RPBE gives the (100) surface of MnCr2O4 (Fd-3m) an energy of hydrogen adsorption with the revised Perdew–Burke–Ernzerhof (RPBE) functional of 0.42 eV.

In experiments on PbWO4 (P21/c), the optical gap is 3.75 eV (6 K, exciton band from reflectance with Kramers-Kronig analysis). hybrid DFT (HSE06) gives raspite (lead tungstate) (#14) a calculated E_g^dir of 3.94 eV.

In the lab, Cd4GeS6 (Cc) shows a band gap of 2.49 eV (single crystal, direct, photocurrent quantum yield spectra). HSEsol predicts that monoclinic cadmium thiogermanate (Cd4GeS6) (#9) has a calculated VBM–CBM gap of 2.37 eV.

DFT (r2SCAN) gives the (0 0 1) face of triclinic TiNbSbO6 (#2) (alternative termination) (remark: may be polar) a surface energy of 1.45 J/m².

TASK gives trigonal Na2Ga4O7 (#162) a calculated VBM–CBM gap of 4.76 eV.

r²SCAN+rVV10 predicts that tetragonal CuHg2BSe4 (#82) has a theoretical density of 7.43 g/cc, an energy above the lowest-energy combination of other phases of 38 meV/atom, a cohesive energy per atom of 3.02 eV per atom and an electronic density of states at the Fermi level N(E_F) of 0.00 per eV per atom.

DFT (r2SCAN) predicts that orthorhombic YSc4Zr (#38) has an elongation of the Wulff shape of 1.03, a flatness of the minimum-surface-energy crystal shape of 1.03, a largest {hkl} Wulff area fraction of 32 %, a mean specific surface energy of the Wulff polyhedron of 1.25 J/m², an energy of formation for a particle 5 nanometres in size of 0.294 eV per atom and a sphericity of the equilibrium crystal shape of 0.96.

r²SCAN+rVV10 predicts that zircon-type scandium arsenate has a theoretical density of 4.45 g/cc, an energy above the lowest-energy combination of other phases of -113 meV/atom and a cohesive energy per atom of 5.64 eV per atom.